First-principles data

Within MACE-MPA-0 (machine-learned potential), Ni3Cu3Sb2 (P-4m2) is found to have a bulk modulus B0 of 131 GPa.
ordered MoSSe0.75Te0.25 (P3m1) was studied in GFN1-xTB (tight binding) (remark: doubtful: it relaxed to a cell whose proportions differ from the given one's by over 8%), where its bulk modulus B0 equals 52 GPa.
Within revPBE+D3(BJ), ordered AlAs0.5Sb0.5 (R3m) is found to have a bulk modulus B0 of 65 GPa.
Cd4Te3Se (R3m) was studied in GGA-PBEsol, where its bulk modulus B0 equals 51 GPa.
In experiments on Nb (Im-3m), the bulk modulus is 170 GPa. Nb (Im-3m) was studied in GGA-PBE, where its bulk modulus B0 equals 171 GPa.
AlSc2Ga3N6 (P3m1) was studied in PET-MAD-S 1.6 (machine-learned potential), where its bulk modulus B0 equals 238 GPa.
Experimentally, CoSi2 (Fm-3m) has a bulk modulus of 158 GPa (298 K, 660 Å film on Si(100), from fitted C11 and C12, Brillouin scattering). fluorite-type CoSi2 (Fm-3m) was studied in DFT-LDA, where its bulk modulus B0 equals 199 GPa.
BaLaZr2O6 (Fm-3m) was studied in r²SCAN, where its bulk modulus B0 equals 169 GPa.
Within GGA-PBEsol, CsKSe (F-43m) is found to have a bulk modulus B0 of 15 GPa.
GaInAsBi (Pmm2) was studied in GGA-PBEsol, where its bulk modulus B0 equals 47 GPa.
double perovskite Ba2LuNbO6 was studied in GGA-PBE, where its bulk modulus B0 equals 142 GPa.
Within GGA-PBEsol, sodium lanthanum titanate (NaLaTi2O6) (P4/mmm) is found to have a bulk modulus B0 of 192 GPa.
Experimentally, FeSi2 (Cmce) has a bulk modulus of 243.5 GPa. Within GGA-PBE, FeSi2 (Fm-3m) is found to have a bulk modulus B0 of 173 GPa.
Within PET-MAD-S 1.6 (machine-learned potential), Cu3BrI2 (Cm) (Cm order) is found to have a bulk modulus B0 of 48 GPa.
As measured, GaSe (P-6m2) has a bulk modulus of 28.6 GPa (the Reuss average, which is a lower bound, from measured elastic constants). beta-gallium(II) selenide was studied in DFT-LDA, where its bulk modulus B0 equals 32 GPa.
In the lab, unstrained HfN (rock salt, Fm-3m) shows a bulk modulus of 306 GPa. hafnium mononitride (HfN) (Fm-3m) (on the lattice of TiN) was studied in GGA-PBEsol, where its bulk modulus B0 equals 636 GPa.
Within CHGNet 0.3.0 (machine-learned potential), La2FeTiO6 (P4/mmm) is found to have a bulk modulus B0 of 164 GPa.
Within PET-OMAD-S (machine-learned potential), Ti2NCl (P-6m2) is found to have a bulk modulus B0 of 141 GPa.
Within MACE-MPA-0 (machine-learned potential), Fe3Ga3N4Cl4 (Imm2) is found to have a bulk modulus B0 of 81 GPa.
In experiments on InAs (F-43m), the bulk modulus is 58 GPa. wurtzite InAs (P63mc) was studied in GFN1-xTB (tight binding), where its bulk modulus B0 equals 53 GPa.
ordered Hg0.25Zn0.75Se0.5Te0.5 (Pmm2) was studied in GGA-PBEsol, where its bulk modulus B0 equals 54 GPa.
Experimentally, AlN (P63mc) has a bulk modulus of 201 GPa. Within GGA-PBE, zinc-blende aluminium nitride is found to have a bulk modulus B0 of 192 GPa.
Within PET-MAD-S 1.6 (machine-learned potential), InGa4AlAs6 (P3m1) is found to have a bulk modulus B0 of 63 GPa.
CsSr2AsCl2 (P-6m2) was studied in MACE-MPA-0 (machine-learned potential), where its bulk modulus B0 equals 19 GPa.
AuAlSe2 (P3m1) was studied in MACE-MPA-0 (machine-learned potential), where its bulk modulus B0 equals 47 GPa.
CuAu-type In0.5Ga0.5P was studied in PET-OMAD-S+D3(BJ) (machine-learned potential), where its bulk modulus B0 equals 77 GPa.
Ti4MoN5 (R-3m) was studied in PET-OMat-S (machine-learned potential), where its bulk modulus B0 equals 285 GPa.
ordered Sn0.5Ge0.5Se2 (P-3m1) was studied in PBE+D3(BJ), where its bulk modulus B0 equals 38 GPa.
Within DFT-LDA, PbGeCSi (P3m1) is found to have a bulk modulus B0 of 69 GPa.
indium(II) sulfide (InS) (Fm-3m) was studied in r2SCAN+D3(BJ)-ATM+SOC, where its bulk modulus B0 equals 67 GPa.
ordered GaSb0.25As0.75 (P-43m) was studied in GGA-PBE, where its bulk modulus B0 equals 57 GPa.
Al2NP (P-4m2) was studied in GGA-PBE, where its bulk modulus B0 equals 121 GPa.